First-principles data

Task: estimate the PBE result for cubic perovskite SrNbO3 (Pm-3m).
Answer: volume 13.4 Å³ per atom
In the lab, SrNbO3 (Pnma) shows a volume of 13.07 Å³/atom (diffraction).

Q: What does MACE-MPA-0 (machine-learned potential) give for InAgCoSb (Pmn2_1, No. 31)?
A: The volume is 20.2 Å³ per atom.

Task: estimate the MACE-MPA-0 (machine-learned potential) result for TiMoN2 (Cc).
Answer: volume 9.9 Å³ per atom

Task: estimate the LDA result for Zn2AsBr (R3m).
Answer: volume 23.5 Å³ per atom

Q: What does PBEsol give for Ga2Cd3Pt3 (Pmm2, No. 25)?
A: The volume is 16.8 Å³ per atom.

Task: estimate the LDA result for SnWSe4 (P3m1, No. 156).
Answer: volume 22.1 Å³ per atom

Task: estimate the SevenNet-l3i5 (machine-learned potential) result for Mo6TaTi (P4/mmm, No. 123) (uniaxial strain ∥ [100]: +2%).
Answer: volume 16.2 Å³ per atom

Q: What does PET-MAD-S 1.6 (machine-learned potential) give for Nb2Si3C5 (R3m, No. 160) (at 4 GPa)?
A: The volume is 11.6 Å³ per atom.